First-principles data

PBEsol gives hcp titanium (remark: without LO-TO splitting) a highest optical phonon frequency at Γ of 193 cm-1.
PBEsol gives α-Sn in Fd-3m (at 4 GPa) (remark: without LO-TO splitting) a highest optical phonon frequency at Γ of 204 cm-1. Experiment gives Sn (alpha (diamond cubic), Fd-3m) a highest zone-centre phonon of 196.7 cm⁻¹ (film, 300 K, Raman mapping).